Simulation summary

orthorhombic InYS<sub>3</sub> in Cmc2<sub>1</sub> by HSE06+D3(BJ) -> theoretical bandgap 2.82 eV
BeAg2TiS4 in I-42m by DD-RSH-CAM -> theoretical bandgap 2.41 eV
tetragonal Ni<sub>2</sub>Nb<sub>3</sub> in I4/mmm, lattice fixed to that of Nb<sub>3</sub>Pd<sub>2</sub> by HSE06 -> theoretical bandgap 0.00 eV
monoclinic AuCsSe<sub>3</sub> in C2/c, under +3.6% shear between [001] and [010] by HSE06 -> theoretical bandgap 1.51 eV
trigonal PtLaI in P-3m1, (0001) in-plane biaxial strain of +2.25%, no out-of-plane cell relaxation by r2SCAN+D3(BJ) -> theoretical bandgap 1.17 eV
rhombohedral BaTiF<sub>6</sub> (barium hexafluorotitanate) in R-3m by r²SCAN -> theoretical bandgap 5.05 eV
Ga9NAs8 in P31m, +1.6% biaxial strain in the (10-10) plane by HSE06 -> theoretical bandgap 0.17 eV
L12 Pt<sub>3</sub>Ge by HSE06 -> theoretical bandgap 0.00 eV
cubic PbRhNb in F-43m by HSE06 -> theoretical bandgap 1.47 eV
Zr3VC4 in Cmmm by HSE06 -> theoretical bandgap 0.00 eV
orthorhombic Mo<sub>7</sub>Nb in Cmmm by HISS -> theoretical bandgap 0.00 eV
tetragonal MoCs<sub>2</sub>OF<sub>5</sub> in I4mm, (001) in-plane biaxial strain of -3.6% by PBEsol0 -> theoretical bandgap 3.91 eV
InAl3P2Sb2 in R3m, +1.5% biaxial strain in the (0001) plane by PBEsol+D3(BJ)+SOC -> theoretical bandgap 0.30 eV
rhombohedral AlBNAs in R3m, (11-20) in-plane biaxial strain of -1% by PBEsol (remark: doubtful: the gap is so narrow that the bands may be crossed or inverted) -> theoretical bandgap 0.07 eV
ZrTi3Ag4 in P4mm by HISS -> theoretical bandgap 0.00 eV
monoclinic GaCsBr<sub>3</sub> in C2/m by HSE06 -> theoretical bandgap 4.02 eV
monoclinic V<sub>2</sub>Zr<sub>2</sub>CN<sub>3</sub> in Pm by HSE06 -> theoretical bandgap 0.00 eV
Mg2SeTe in R3m by HSE06 -> theoretical bandgap 2.60 eV
trigonal AlGa<sub>5</sub>N<sub>2</sub>Sb<sub>4</sub> in P3m1 by r²SCAN -> theoretical bandgap 0.00 eV
cubic AlAuZr in F-43m, (001) in-plane biaxial strain of -1% by WC -> theoretical bandgap 0.37 eV
cubic Co<sub>4</sub>NbSc in F-43m, (110) in-plane biaxial strain of -1% by HSE06 -> theoretical bandgap 0.00 eV
tetragonal Al<sub>2</sub>CuTi in P4/mmm by rSCAN -> theoretical bandgap 0.00 eV
Si in Ia-3, at 4 GPa by WC -> theoretical bandgap 0.00 eV [lab value: Si (BC8, Ia-3) at ambient pressure: band gap = 0.03 eV (direct)]
hexagonal MoZrSi in P-62m by PBEsol -> theoretical bandgap 0.00 eV
4H-SnS2 in P63mc, at 4.5 GPa by r2SCAN0 -> theoretical bandgap 2.62 eV [lab value: SnS2 (4-layer polytype, P63mc) at ambient pressure: band gap = 2.22 eV (optical absorption)]
trigonal Ga<sub>3</sub>P<sub>2</sub>As in P3m1, (0001) in-plane biaxial strain of -3% by HSE06 -> theoretical bandgap 1.69 eV
MoNbCSn in P-3m1 by PBEsol+SOC -> theoretical bandgap 0.00 eV
monoclinic In<sub>2</sub>RbKAs<sub>2</sub>O in Cm by r2SCAN+rVV10 -> theoretical bandgap 1.27 eV
HgGaTeI in P3m1 by r2SCAN+D3(BJ) -> theoretical bandgap 1.22 eV
monoclinic Sn<sub>7</sub>Ge<sub>6</sub>Si<sub>3</sub> in Pm by HISS -> theoretical bandgap 0.00 eV
rhombohedral InYSe<sub>2</sub> in R-3m by HSE06 -> theoretical bandgap 1.25 eV
tetragonal Ta<sub>4</sub>Si<sub>3</sub>GeS<sub>4</sub> in I-42m by TM -> theoretical bandgap 0.00 eV